Simulation summary

PBEsol0 predicts that hexagonal CdTe (+1.5% equibiaxial strain in (11-20), other strain components zero) has a theoretical band gap of 1.73 eV. As measured, CdTe (P63mc) has a band gap of 1.47 eV (film, UV-Vis absorption).

HISS+SOC predicts that In2TeSe [Cm] (+3% uniaxial strain along [010], other dimensions held) has a theoretical band gap of 1.12 eV.

PBEsol+DMFT gives NbHfCN [R3m] a theoretical band gap of 0.00 eV.

r²SCAN gives Ga2SrB2O7 [R32, rhombohedral] a theoretical band gap of 4.53 eV.